Computed values

| Crystal | Space group | System | Method | Remark | Result | experimental value |
|---|---|---|---|---|---|---|
| BaLaAu4 | P6/mmm | - | DFT-PBEsol | - | V/N 25 Å^3/atom | - |
| GaAl2P2Sb | I-4m2 | In substituting for Ga, 1 in 5 | DFT-HSE06 | - | computed widest band gap in the vicinity of the Fermi level 1.639 eV; computed HOMO-LUMO gap 1.639 eV | - |
| ζ′-Au5Sn | - | Ga_{Au} (next to 10 Au and 2 Sn), 20% Ga doping | DFT-PBEsol | - | lattice constant c 16.37 Å; average nearest-neighbor distance at the 12-coordinate dopant site 3.036 Å; change in average atomic volume 2.673 % | - |
| I6Mg2V | P-31m | - | HSE06+D3(BJ) | - | computed widest band gap in the vicinity of the Fermi level 3.847 eV; computed HOMO-LUMO gap 3.847 eV; largest on-site spin moment 2.805 Bohr magnetons | - |
| InSb2Zn2 | P-3m1 | (10-11) slab, d_slab = 13.4 Å | DFT-HSE06 | - | computed band gap 0.0 eV | - |
| I6InLu | C2 | sheet, 2-layer stack | SCAN | - | ionization energy 6.7 eV | - |
| CdF6NiRb2 | Fm-3m | - | DFT-HSE06 | not the ground state | compression modulus 69 GPa | - |
| Co2CsSe2 | I4/mmm | - | DFT-HSE06 | - | N(E) within ~0.4 eV of EF 0.277 states/eV per atom; spin polarization ratio near the Fermi energy -36.17 %; largest on-site spin moment 2.262 Bohr magnetons | ordered moment = 0.52 μB (single crystal, for Co, SQUID-VSM magnetisation) |
| Ba3Cu2Fe2O5Se2 | Fmmm | - | PBEsol+DMFT | not the ground state | maximum PM-phase persistent d-shell moment 4.686 Bohr magnetons; largest instantaneous d-shell magnetic moment 4.715 Bohr magnetons | - |
| V5Al | Cmmm | (100) surface, 6.4 Å film | HSE12s | - | WF 5.1 eV | - |
| ordered Ta0.5Nb0.5W | P4mm | - | DFT (LDA) | - | N(E) within ~0.4 eV of EF 0.683 states/eV per atom | - |
| N2SiSnTi4 | P-6m2 | As_{N}, site fraction 1/8 | DFT (LDA) | - | N(E) within ~0.4 eV of EF 0.620 states/eV per atom | - |